DFT results

When CSe$_2$ (P4$_2$/mnm) (at 1.5 GPa) is calculated with r2SCAN+rVV10, the computed smallest direct gap is 2.003 eV.
When CdTe (P$\bar{3}$m1) is calculated with r2SCAN+D3(BJ), the mean atomic volume is 34 Å3/atom. In the lab, CdTe (F-43m) shows a volume of 34.01 Å³/atom (diffraction).
When YFe2Ge2 (I4/mmm) is calculated with r2SCAN+rVV10, the density of states within about 0.2 eV of the Fermi energy is 0.337 states/eV per atom, the degree of spin polarisation around E$_F$ is -7.96 % and the largest local spin magnetic moment μ$_{spin}$ is 2.777 μB.
We ran DFT (LDA) on Ta$_2$W$_3$Co$_4$ (P$\bar{3}$m1) (on the lattice of Ta2W3Mo4) and found that its net magnetic moment μ is 0.7 Bohr magnetons per atom.
We ran DFT-PBEsol on Ni5Al (P4/mmm) and found that its density of states within about 0.2 eV of the Fermi energy is 1.209 states/eV per atom, its degree of spin polarisation around E$_F$ is -39.87 % and its largest local spin magnetic moment μ$_{spin}$ is 0.520 μB.
We ran rev-vdW-DF2 on SnPTe3 (P21/m) and found that its mean atomic volume is 30 Å3/atom.
When HfNbF6 (P4/mmm) (P4/mmm order with 67% unlike pairs) is calculated with DFT (LDA) (remark: doubtful: it includes the strain energy of another functional's geometry), the relative energy vs. Fm$\bar{3}$m ordering is -5.954 meV per atom.
We ran SCAN+rVV10 on NbS$_2$ (R$\bar{3}$m) (-3% uniaxial strain along [11-20]) and found that its computed E$_{gap}$ is 0.0 eV. When unstrained NbS2 (phase not stated) is measured, the band gap is 0 eV (a metal, no gap).